DFT results

Q: What does HSE06 give for a Si atom (bonded to 3 O at 1.59 to 1.62 Å and 1 Cl at 2.14 Å; bonded to the added Cl; 0.3 Å into the amorphous SiO2 from the interface) at an O vacancy with added Cl (charge +1; 0.6 Å into the amorphous InGaZnO4 from the interface) in a stack of a-SiO2 on a-InGaZnO4 (remark: one small model of the interface; includes a wider rearrangement of the stack)?
A: The intrinsic-atomic-orbital (IAO) charge of Si (ground state) is 1.65 e.

Task: estimate the HSE06 ΔSCF on r2SCAN+rVV10 geometries result for a C atom (bonded to H, 2 C and La; one of 12 alike) of intact adsorbed La(iPrCp)3 on α-cristobalite SiO2(101) slab with single (Q3) silanols at a coverage of 4.9 nm⁻² (coverage 0.61 per nm²) (remark: not checked against measurements; less sure, as electrons probably drifted into a level that the hole pulls down).
Answer: core-level C 1s binding-energy shift (relative to C bonded to H, 2 C and La in gaseous La(iPrCp)3, 1.41, 1.42 and 2.85 Å from its heavy neighbours) -0.47 eV

Q: What does RPBE give for LiRhGa2 [Fm-3m] (remark: not checked against measurements)?
A: The electron-phonon coupling constant λ is 0.914, the transport electron-phonon coupling constant λ_tr is 0.936 and the logarithmic average phonon energy ω_log is 9.57 meV.
When LiRhGa2 (Fm-3m) is measured, the electron–phonon coupling constant is 0.52 (polycrystal, by McMillan's formula, inverted McMillan formula from Tc and the Debye temperature).

Q: What does r2SCAN+rVV10 give for the reaction Br* + H* → HBr(g) (recombinative desorption) at neighbouring atoms of two dimers in one row (Si-Br and Si-H) on Si(001)-(2×1):H surface, apart from the reacting sites (2.36 nm² cell) (remark: not checked against measurements)?
A: The reaction energy (to the separated products) is 3.23 eV, the reaction energy (to the adsorbed products, before desorption) is 2.91 eV and the desorption energy of the gaseous product is 0.33 eV.